Q: What does the study of doping limits (r2SCAN+rVV10, against HSE06's band edges) give for AgCuZrTe₃ (C2/m)?
A: The depth of the n-type pinning level below the bottom of the conduction band is 0.20 eV and the p-type doping limit above the VBM is -0.17 eV.

Q: What does r²SCAN give for the (021) facet of ZnAl₂SiN₄ (Cm)?
A: The surface formation energy is 2.56 J/m2.

In experiments on LaCoSi (P4/nmm), the work function is 2.7 eV.
Task: estimate the r²SCAN result for the (001) facet of LaCoSi (P4/nmm).
Answer: WF 2.16 eV

Task: estimate the r²SCAN result for Ba₂Sr(O₂)₃ (C2/m).
Answer: bulk modulus B 79 GPa

Task: estimate the r²SCAN result for NbAlB (Cmcm).
Answer: total magnetic moment per atom 0.00 μB/atom

Q: What does r²SCAN give for the (0001) surface of KNbO2 (P-6m2) (remark: may be polar)?
A: The surface formation energy is 2.00 J/m2.

Task: estimate the r²SCAN result for Lu₆Nb₂C₇ (Fm-3m).
Answer: bulk modulus B 164 GPa

Q: What does r²SCAN give for Sr₂NCl (strontium nitride chloride) (R-3m)?
A: The formation energy is -1.68 eV/atom.